| Formula | Symmetry | Case | Theory | Remark | Result | experiment |
|---|---|---|---|---|---|---|
| Ba<sub>3</sub>As<sub>2</sub>Sb | #189 | - | r²SCAN | - | volume per atom 39 Å³/atom | - |
| Sr2AsF | R-3m | - | LDA | doubtful | hole effective mass (harmonic mean over directions) 0.482 mₑ | - |
| iron disilicide | #64 | biaxially strained by -1% in the (010) plane | GGA-PBEsol | - | hole effective mass (harmonic mean over directions) 0.259 mₑ; strain-induced change in total energy 3.097 meV/atom; half-trace of the in-plane stress tensor (compression negative) -4.147 GPa | unstrained FeSi2 (Cmce): hole mass 0.9 m_e (multi-band fit to Udono's measured conductivity) |
| Zn<sub>2</sub>Al<sub>3</sub>GaTe<sub>8</sub> | #5 | - | PET-OMAD-S (machine-learned potential) | - | E<sub>form</sub> -0.4 eV/atom | - |
| Ca<sub>3</sub>YNP<sub>2</sub> | #71 | uniaxially strained by -1.5% along [001] | GGA-PBEsol | - | electron band mass 0.24 mₑ | - |
| B<sub>5</sub>PAs<sub>3</sub>Sb | #160 | - | MACE-MPA-0 (machine-learned potential) | - | volume per atom 14 Å³/atom | - |
| BaCaIrZn<sub>6</sub> | #156 | - | HISS | - | volume per atom 20 Å³/atom | - |
| Mg2ZnAs2 | Ibam | +3% uniaxial strain along [001], other dimensions held | BLYP | - | calculated band gap 0.0 eV | - |
| ZnFeIr<sub>2</sub> | #225 | - | GGA-PBEsol | - | magnetic moment per atom 1.0 μB/atom | - |
| Si<sub>2</sub>CP<sub>4</sub> | #41 | - | HSEsol | - | calculated band gap 0.5 eV | - |
| carbon disulphide | #62 | - | HSE06+D3 | - | calculated band gap 4.2 eV | - |
| RhRu<sub>6</sub>Pt | #187 | with the lattice vectors of RhCo<sub>6</sub>Pt | PET-OMat-S (machine-learned potential) | - | bulk modulus K 631 GPa | - |
| Ti<sub>2</sub>MoGe<sub>2</sub>Si<sub>4</sub> | #21 | biaxially strained by +1.5% in the (100) plane | LAK | - | density of states N(E) averaged over approximately E<sub>F</sub> ± 0.2 eV 0.295 states/eV per atom | - |
| Ba<sub>3</sub>Mn<sub>2</sub>O<sub>5</sub> | #71 | with the lattice vectors of Ba<sub>3</sub>Cu<sub>2</sub>O<sub>5</sub> | HSE | - | largest on-site spin moment 3.588 μB | - |
| Pd<sub>8</sub>Sn<sub>2</sub>Bi | #12 | uniaxially strained by +1.6% along [100] | GGA-PBEsol | - | volume per atom 17 Å³/atom | - |
| Ta<sub>5</sub>VCr<sub>2</sub> | #139 | biaxially strained by +4.5% in the (110) plane | r²SCAN | - | volume per atom 17 Å³/atom | - |
| Mg<sub>2</sub>Zn<sub>2</sub>CdSe<sub>4</sub>Te | #8 | R3m site ordering, fraction of unlike pairs = 40% | r²SCAN | - | energy relative to the Cm ordering with 47% unlike pairs 5.957 meV/atom | - |
| Sc<sub>2</sub>NbSb | #123 | - | LDA | - | density of states N(E) averaged over approximately E<sub>F</sub> ± 0.2 eV 1.218 states/eV per atom; average electron speed at the Fermi level 2.885 10⁵ m/s | - |
| Mg<sub>2</sub>Al | #62 | - | revTPSS | - | E<sub>form</sub> 0.0 eV/atom | - |
| FeAl<sub>5</sub> | #189 | AFM stacking of FM (10-10) layers | r²SCAN | - | density of states N(E) averaged over approximately E<sub>F</sub> ± 0.4 eV 0.393 states/eV per atom; largest on-site spin moment 1.884 μB; energy difference E − E(FM start) -21.73 meV per Fe atom | - |
| Ru2Ir9Co | P4/mmm | - | PET-OMat-S (machine-learned potential) | - | volume per atom 14 Å³/atom | - |
| LaErNi<sub>4</sub>Ga<sub>2</sub> | #187 | - | r²SCAN | - | E<sub>form</sub> -0.5 eV/atom | - |
| ScLiAlSn | Pmmm | - | revTPSS | doubtful: it includes the strain energy of another functional's geometry | E<sub>form</sub> -0.5 eV/atom | - |
| BiAs<sub>7</sub>O<sub>12</sub> | #1 | - | rev-vdW-DF2 | - | hole effective mass (harmonic mean over directions) 2.328 mₑ | - |
| Hf<sub>4</sub>CrCN<sub>4</sub> | #107 | - | GGA-PBEsol | - | volume per atom 11 Å³/atom | - |
| YCuSe<sub>2</sub> | #12 | - | GGA-PBEsol | without LO-TO splitting | maximum zone-center phonon frequency (no LO-TO splitting) 210 cm-1 | - |
| BaCrS2 | P4/nmm | +1.5% biaxial strain in the (001) plane | PBEsol+DMFT | - | calculated band gap 0.0 eV | - |
| Co3Pd2 | R-3m | spins alternating (11-20) planes | r²SCAN | - | density of states N(E) averaged over approximately E<sub>F</sub> ± 0.4 eV 0.940 states/eV per atom; largest on-site spin moment 2.102 μB; energy relative to the ferromagnetically initialized state 251.6 meV per Co atom | - |
| AsOF | #4 | - | GW (G₀W₀@HSE06) | - | calculated smallest valence-to-conduction band gap at the same k-point 7.048 eV | - |
| Ta3WC4 | Pm-3m | - | MS2 | - | E<sub>form</sub> -0.3 eV/atom | - |
| MoCo4Pt | F-43m | +3% biaxial strain in the (001) plane, other dimensions held | r²SCAN | doubtful | density of states N(E) averaged over approximately E<sub>F</sub> ± 0.2 eV 1.054 states/eV per atom; DOS spin polarization near E<sub>F</sub> -45.21 %; largest on-site spin moment 1.965 μB; local orbital moment on the most magnetic species 0.071 μB; strain-induced change in total energy 30.69 meV/atom; half-trace of the in-plane stress tensor (compression negative) 12.72 GPa | - |
| Ge<sub>4</sub>SSe<sub>2</sub>Te | #10 | at 3 GPa | WC | - | calculated band gap 0.0 eV | - |